Simulation summary

| Formula | Space group | Functional | Net moment [μB/atom] | lab value |
|---|---|---|---|---|
| Gd(OH)2Cl | P21/m | r²SCAN | 0.00 | - |
| MnBaSbF | #129 | r2SCAN+rVV10 | 0.00 | - |
| USbSe | #129 | r2SCAN+rVV10 | 0.93 | saturation moment per atom = 0.56 μB (5 K, spontaneous moment from easy-axis magnetisation) |
| MnP-type FeP | #62 | r²SCAN | 0.00 | - |